Computed values

Crystal & Symmetry & Case & Theory & Remark & Result & lab value \\
\hline
PbSnMgS₃ & I4mm & - & PET-OMAD-S (machine-learned potential) & - & E_form -0.78 eV atom⁻¹ & - \\
InAl₂N₃ & Cm & - & GGA-PBEsol & - & E_form -0.95 eV atom⁻¹ & - \\
Ru2Nb3N5 & R-3m & at 6 GPa & GGA-PBE & - & density of states N(E) averaged over approximately EF ± 0.2 eV 0.346 states/eV per atom & - \\
Hf₄Zr₃Mn & Pmm2 & - & GGA-PBE & - & magnetic moment 0.44 μ_B/atom & - \\
MgScAlO4 & R3m & - & GGA-PBE & - & unit-cell parameter a 3.269 Å; unit-cell parameter c 25.07 Å; density 3.441 g/cm3; average nearest-neighbor distance 1.945 Å; shortest bond length from Al to its first coordination sphere 1.867 Å; longest Al bond length in the first coordination shell 1.888 Å & - \\
Ge₇C & P-43m & - & GGA-PBEsol & - & unit-cell parameter a 5.413 Å; density 5.448 g/cm3; average nearest-neighbor distance 2.229 Å; shortest bond length from C to its first coordination sphere 2.105 Å; longest C bond length in the first coordination shell 2.105 Å & - \\
K2MnCoF6 & P4/mmm & - & PET-OMat-S (machine-learned potential) & not the ground state & modulus of rigidity (Hill average) 30.79 GPa; Young's modulus (Voigt–Reuss–Hill average) 79.76 GPa; elastic stiffness constant C11 115.4 GPa; elastic stiffness constant C12 39.73 GPa; elastic stiffness constant C13 39.17 GPa; elastic stiffness constant C33 116.7 GPa & - \\
PdCrO2 & C2/m & -3% uniaxial strain along [010] & r²SCAN & - & density of states N(E) averaged over approximately EF ± 0.4 eV 0.157 states/eV per atom; maximum site-projected spin moment 2.229 μ_B & unstrained PdCrO2 (delafossite, R-3m): ordered moment = 2.2 μB (single crystal, for Cr, 2 K, single-crystal neutron diffraction) \\
KLaZr₂O₆ & Fm-3m & - & GGA-PBEsol & - & density 5.411 g/cm3; average nearest-neighbor distance 2.232 Å; unit-cell parameter a 8.244 Å; average of the 6 shortest interatomic distances from the Zr site 2.061 Å & - \\
SnCdO2 & P4mm & on the lattice of SnZnO2 & r²SCAN+D3(BJ) & - & me* 0.33 mₑ & - \\
B1 lithium chloride & - & - & r²SCAN & - & unit-cell parameter a 5.117 Å; density 2.101 g/cm3 & a = 5.13 Å (rock-salt (B1), 298 K), density = 2.07 g/cm³ (rock-salt) \\
Cr₂AlAs & P2₁ & (100) biaxial strain, ε = +1.5% & PET-OMat-S (machine-learned potential) & - & V/N 14.2 Å3/atom & - \\